DFT results

According to SevenNet-l3i5 (machine-learned potential), HgZnSeTe [P3m1] (constrained to the CdZnSeTe lattice) (remark: without LO-TO splitting) has a highest phonon wavenumber at q = 0 (without LO–TO splitting) of 168 cm^-1. According to r2SCAN, Sr2Fe2F9 [P2_1] has a total magnetic moment per atom of 0.04 μB per atom. According to HSE06, LiHTa2O6 [R3] has a calculated smallest valence-to-conduction band gap at the same k-point of 5.196 eV. At the LDA level, WMoSe4 [P-6m2] ((0001)-plane biaxial strain: +0.8%) shows a V/N of 19.6 Å³ per atom. At the PBEsol level, SnPb3C2Ge2 [Pmm2] shows an enthalpy of formation of 0.90 eV per atom. At the PBEsol level, In4P2AsSb [P-4m2] shows a bulk modulus B0 of 56 GPa. According to CHGNet 0.3.0 (machine-learned potential), BaCd2P2 [P-3m1] ((0001)-plane biaxial strain: -2.4%) has a strain energy Es of 5.447 meV/atom and an average in-plane stress (tensile positive) of -1.532 GPa. At the GFN1-xTB (tight binding) level, 24R-silicon carbide ((0001)-plane biaxial strain: -2.4%) shows a calculated smallest valence-to-conduction band gap at the same k-point of 2.815 eV. As measured, unstrained SiC (cubic, F-43m) has a smallest direct gap of 6.0 eV (300 K). At the r2SCAN level, MgZnF4 [Cmmm] (remark: doubtful: it includes the strain energy of another functional's geometry) shows an enthalpy of formation of -3.19 eV per atom. According to SevenNet-l3i5 (machine-learned potential), SrPd2As2 [P4/nmm] has a V/N of 20.5 Å³ per atom. At the r2SCAN level, CdHg2Zn2Te5 [Imm2] (+0.75% uniaxial strain parallel to [100]) shows a minimum optical phonon frequency ω_min at the Γ point (imaginary modes negative) of 15.40 cm^-1. At the CHGNet 0.3.0 (machine-learned potential) level, Ni5AgIn6 [Pmmm] (+3% [100]/[010] shear strain) shows a strain energy Es of 1.062 meV/atom and a shear stress of 0.627 GPa. At the SevenNet-l3i5 (machine-learned potential) level, AlB2-type NbB2 [P6/mmm] shows an enthalpy of formation of -0.70 eV per atom. In the lab, it shows a formation enthalpy of -180 kJ/mol (give or take 0.016, one of five measurements, from −0.60 to −0.85 eV, at 298 K). At the PBE level, Ta2TiMoO8 [Imm2] shows a ρ_calc of 7.492 g cm⁻³, an average nearest-neighbor distance ⟨dNN⟩ of 2.008 angstrom, a unit-cell parameter a of 6.804 angstrom, a unit-cell parameter b of 6.847 angstrom, a cell length c of 6.030 angstrom and an avg. NN distance at the Mo site (6 neighbors) of 2.090 angstrom. According to PET-OMat-S (machine-learned potential), HfGe2NbO8 [C222] (+2.4% uniaxial strain along [010], other dimensions held) has a strain energy Es of 4.559 meV/atom and a stress along the uniaxial loading direction (positive for tension) of 4.605 GPa. At the PBE level, CdMnTe2 [I-42d] (under an applied pressure of 1.5 GPa) (remark: doubtful: so small a gap may close between the k-points) shows a calculated band-gap energy of 0.05 eV. In experiments on CdMnTe2 (alloy, F-43m) at ambient pressure, the band gap is 2.1 eV (293 K, optical absorption edge). At the PBE0 level, Ga4SbAs3 [P3m1] shows a calculated band-gap energy of 0.97 eV. Measurements on GaAs0.75Sb0.25 (alloy, F-43m) find a band gap of 1.08 eV (film, 300 K, photoemission). At the PBE+U level, Sr3Ni2O5 [Immm] (+1.2% biaxial strain in the (100) plane) shows a density of states N(E) averaged over approximately EF ± 0.2 eV of 0.200 states/eV per atom, a spin polarization around the Fermi energy of -20.84 % and a largest local spin magnetic moment μ_spin of 0.906 μ_B. At the PBEsol level, cubic strontium zirconate shows a calculated band-gap energy of 3.31 eV. At the PBEsol level, B1 sodium hydride (-2.4% uniaxial strain parallel to [001]) shows a minimum optical phonon frequency ω_min at the Γ point (imaginary modes negative) of 500.5 cm^-1, an orientationally averaged electronic relative permittivity εr,∞ of 3.246, a static refractive index n(0) averaged over directions of 1.802 and a birefringence n∥ − n⊥ relative to the optic axis of -0.018. Experiment gives unstrained NaH (B1, Fm-3m) a refractive index of 1.47 (at 589 nm). At the r2SCAN level, lead hafnate (PbHfO3) [Pm-3m] (constrained to the PbTiO3 lattice) shows a hole effective mass mh* harmonically averaged over directions of 0.418 mₑ. At the PBEsol level, a sheet of VSn3S8 (remark: doubtful: a missing or small moment may come from starting with too little spin, or none) shows a density of states N(E) averaged over approximately EF ± 0.2 eV of 0.505 states/eV per atom. According to r2SCAN0, cubic perovskite strontium hafnate has a calculated smallest valence-to-conduction band gap at the same k-point of 6.878 eV. Measurements on SrHfO3 (Pnma) find a band gap of 6.1 eV (film, spectroscopic ellipsometry). At the PBE level, Ta2NbN3 [P-62m] shows a ρ × λ parallel to the c axis of 34.08 10⁻¹⁶ Ω m². According to PBEsol, Zr3TiO8 [Amm2] has an enthalpy of formation of -3.36 eV per atom. At the PBEsol+D3(BJ) level, sodium peroxide (NaO) [P6_3/mmc] (remark: doubtful: it includes the strain energy of another functional's geometry) shows a ΔE (vs. P-62m phase) of 707.8 meV/atom. At the PET-OMat-S (machine-learned potential) level, VCoSi2 [P4/mmm] shows a bulk modulus B0 of 181 GPa. At the WC level, tin dioxide (SnO2) [Fd-3m] shows a V/N of 29.1 Å³ per atom. Measurements on SnO2 (P42/mnm) find a volume of 11.92 Å³/atom (diffraction). At the PBE level, goethite (HFeO2) shows a calculated smallest valence-to-conduction band gap at the same k-point of 0.415 eV. At the r2SCAN level, RuSi2 [Fm-3m] shows a N(EF) of 0.792 states/eV per atom. At the PBE level, ferroelectric orthorhombic hafnium oxide ((001)-plane biaxial strain: +3%) shows a V/N of 11.9 Å³ per atom. Experimentally, unstrained HfO2 (P21/c) has a volume of 11.53 Å³/atom (diffraction). At the PBEsol level, VNbO4 [Cmmm] (constrained to the CrNbO4 lattice) shows an average nearest-neighbor distance ⟨dNN⟩ of 1.962 angstrom and an avg. NN distance at the V site (6 neighbors) of 1.962 angstrom.